SnZrBa<sub>2</sub>O<sub>6</sub> [P4/mmm], +1% uniaxial strain along [110] | DFT-PBEsol | strain energy 1.056 meV/atom | tension-positive uniaxial stress 2.494 GPa
TmAg2In [Fm-3m] | PBE+U | magnetic moment per atom 0.35 μB/atom
AlAg<sub>2</sub>Li [Pm-3m] | TPSS (remark: doubtful: it includes the strain energy of another functional's geometry) | ΔE<sub>f</sub> -0.16 eV/atom
GeSb<sub>2</sub>S<sub>4</sub> [R3m] | rVV10 | theoretical bandgap 0.22 eV
Ga<sub>4</sub>Zn [Ccce], on the lattice of AuGa4 | DFT-PBEsol | theoretical bandgap 0.00 eV
Sr<sub>2</sub>SbF [P4/mmm] | SevenNet-l3i5 (machine-learned potential) | lowest optical phonon frequency at Γ (imaginary shown as negative) 55.85 cm^-1
AlBiO<sub>3</sub> [R3m], +1.5% uniaxial strain along [11-20] | DFT-PBE | m<sub>e</sub>* 0.32 m₀
PtK<sub>2</sub>Si<sub>2</sub> [P-3m1] | DFT-r2SCAN | cell volume per atom 37.3 Å³ per atom
FeAl<sub>3</sub> [Pm-3m], -3.6% biaxial strain in the (110) plane | MEAM (force field) | strain energy 18.03 meV/atom | avg. in-plane stress (+ = tension) -5.393 GPa
Al<sub>2</sub>BiTiO<sub>6</sub> [R3] | DFT-PBE | cell volume per atom 10.6 Å³ per atom
hafnium(IV) silicate [P-4m2] | DFT-PBE | ΔE<sub>f</sub> -2.59 eV/atom [expt.: HfSiO4 (I41/amd): formation enthalpy = -2050 kJ/mol (powder, 298 K, drop solution calorimetry)]
ordered Sn<sub>0.3</sub>Ge<sub>0.7</sub> [R3m] | DFT-PBEsol | cell volume per atom 26.9 Å³ per atom
Hf3TiN4 [R-3m], +1.6% biaxial strain in the (10-10) plane | DFT-PBE | cell volume per atom 11.4 Å³ per atom
YbGePCl [R3m] | rev-vdW-DF2 (remark: 4f levels left out) | harmonic average of the effective mass of holes over crystal directions 0.768 m₀
NbTi3O8 [P2/m] | revPBE | theoretical bandgap 0.00 eV
AlScIn<sub>2</sub>N<sub>4</sub> [Cm] | PET-OMat-S (machine-learned potential) | bulk modulus 137 GPa
ZnBe<sub>3</sub>Te<sub>4</sub> [R3m] | PBEsol0 | theoretical lowest direct bandgap 3.920 eV
wurtzite InP [P63mc], +1% biaxial strain in the (0001) plane | GW (G0W0 from PBE) | theoretical bandgap 1.32 eV [expt.: InP (P63mc): band gap = 1.42 eV (nanostructure, 300 K, photoluminescence)]
Mn<sub>3</sub>Mg<sub>2</sub>O<sub>8</sub> [C2/m] | WC | magnetic moment per atom 0.69 μB/atom
Al<sub>6</sub>P<sub>5</sub>As [Cm] | GFN1-xTB (tight binding) | lowest optical phonon frequency at Γ (imaginary shown as negative) 72.80 cm^-1
ZrSiS [P4/nmm] | PW91 | lowest optical phonon frequency at Γ (imaginary shown as negative) 129.3 cm^-1
Cd2SSe [R-3m] | DFT-PBEsol (remark: doubtful) | mean density of states in a window of roughly ±0.2 eV centred on E<sub>F</sub> 0.123 states/eV per atom
ZnIrP2 [R3m] | PET-OMat-S (machine-learned potential) | elastic stiffness c11 125.0 GPa | elastic stiffness c12 110.8 GPa | elastic stiffness c13 74.62 GPa | elastic stiffness c33 119.1 GPa | elastic stiffness c44 -0.54 GPa
AgCs<sub>3</sub>O [P6<sub>3</sub>/mmc], -3% biaxial strain in the (10-10) plane | MACE-MPA-0+D3(BJ) (machine-learned potential) | cell volume per atom 36.0 Å³ per atom